Simulation summary

HfTa$_2$Ge$_2$Si$_4$ (C222), (0 0 1) surface, 20.1-Å-thick slab by optB86b-vdW -> theoretical E$_g$ 0.00 eV
YNiAl (P-62m), (10-10) surface, 18.1 Å film by r²SCAN -> theoretical E$_g$ 0.00 eV
wurtzite GaP (P63mc), (11-20) surface, 7.8 Å film by HSE06@PBE -> theoretical E$_g$ 2.43 eV; vs experiment: GaP (P63mc): band gap 2.19 eV (nanostructure, film, 10 K, photoluminescence excitation)
Hf$_2$ZrTiS$_8$ (P2/m) by rev-vdW-DF2 -> theoretical E$_g$ 0.32 eV